A15 V3Ga; AM05 (remark: without LO-TO splitting); highest optical phonon frequency at Γ 264 cm^-1
VSi2C3 [P3m1]; DFT-PBEsol (remark: without LO-TO splitting); highest optical phonon frequency at Γ 787 cm^-1
Tl2Pb2S3 [C2/m]; rVV10 (remark: without LO-TO splitting); highest optical phonon frequency at Γ 235 cm^-1
SrAu2Ga [C2/m], in the SrCu2Ga lattice; DFT-HSE06 (remark: without LO-TO splitting); highest optical phonon frequency at Γ 217 cm^-1
In2GaAl3As6 [P-4m2]; DFT-PBEsol (remark: without LO-TO splitting); highest optical phonon frequency at Γ 368 cm^-1
Ir3Ga2Al [P4/mmm], (001)-plane biaxial strain: -0.75%; SevenNet-0 (machine-learned potential) (remark: without LO-TO splitting); highest optical phonon frequency at Γ 324 cm^-1
ZrTi2Se6 [P-3m1], -3.6% [1-100] uniaxial strain, lateral dimensions fixed; rVV10 (remark: without LO-TO splitting); highest optical phonon frequency at Γ 289 cm^-1
W2Cr3Mo [Amm2]; MACE-MPA-0 (machine-learned potential) (remark: without LO-TO splitting); highest optical phonon frequency at Γ 285 cm^-1
Cd4Zn2Se5Te [P3m1], P = 0.5 GPa; SevenNet-0 (machine-learned potential) (remark: without LO-TO splitting); highest optical phonon frequency at Γ 199 cm^-1
WRu3O8 [Immm]; PET-OMat-S (machine-learned potential) (remark: without LO-TO splitting); highest optical phonon frequency at Γ 796 cm^-1
ordered BeHgS0.5Te1.5 [Pmm2], (001)-plane biaxial strain: -2%; vdW-DF2 (remark: without LO-TO splitting); highest optical phonon frequency at Γ 453 cm^-1
Ga2AlBP4 [R3m]; DFT-PBEsol (remark: without LO-TO splitting); highest optical phonon frequency at Γ 718 cm^-1
BaPd3Ga2 [P6/mmm]; MACE-MPA-0 (machine-learned potential) (remark: without LO-TO splitting); highest optical phonon frequency at Γ 171 cm^-1
MnPt5 [Cmmm]; DFT-HSE06 (remark: without LO-TO splitting); highest optical phonon frequency at Γ 220 cm^-1
Lu3C2 [P-3m1]; PET-MAD-S 1.6 (machine-learned potential) (remark: without LO-TO splitting); highest optical phonon frequency at Γ 496 cm^-1
La2CuAl3 [Cm]; DFT-HSE06 (remark: without LO-TO splitting); highest optical phonon frequency at Γ 314 cm^-1
AuSnSb2 [Cmmm]; rev-vdW-DF2 (remark: without LO-TO splitting); highest optical phonon frequency at Γ 132 cm^-1
Sr2RuGa [R3m], (0001)-plane biaxial strain: -0.75%; DFT-r2SCAN (remark: without LO-TO splitting); highest optical phonon frequency at Γ 256 cm^-1
SrIr3B2 [P6/mmm]; DFT-HSE06 (remark: without LO-TO splitting); highest optical phonon frequency at Γ 660 cm^-1
GaAs, uniaxial [111] strain of +1.2%; DFT-PBEsol (remark: without LO-TO splitting); highest optical phonon frequency at Γ 263 cm^-1 [measured: unstrained GaAs (F-43m): highest zone-centre phonon = 269 cm⁻¹ (far-infrared ellipsometry)]
ordered Sc0.5Ga0.5YN2 [Cmmm]; PET-OMAD-S (machine-learned potential) (remark: without LO-TO splitting); highest optical phonon frequency at Γ 646 cm^-1
NiAs-type PtSn [P63/mmc], (11-20)-plane biaxial strain: +0.8%; WC (remark: without LO-TO splitting); highest optical phonon frequency at Γ 185 cm^-1
Ca4Bi2O [I4/mmm]; PBEsol+D3(BJ) (remark: without LO-TO splitting); highest optical phonon frequency at Γ 345 cm^-1
ordered In0.25Ga0.25Al0.5N [I-42m], (001)-plane biaxial strain: +2.4%; PET-OMat-S (machine-learned potential) (remark: without LO-TO splitting); highest optical phonon frequency at Γ 627 cm^-1